1. stannite Cu₂CdSnSe₄ in I4̄2m, -2.4% biaxial strain in the (001) plane: PBE+D3(BJ) cell volume per atom 24 Å³/atom; vs observed: unstrained Cu2CdSnSe4 (I-42m): volume 24.26 Å³/atom (diffraction)
2. cubic BaZrO3 in Pm-3m, +0.5% uniaxial strain along [111]: rigid-ion Morse (force field) cell volume per atom 15 Å³/atom; vs observed: unstrained BaZrO3 (Pm-3m): volume 14.73 Å³/atom (diffraction)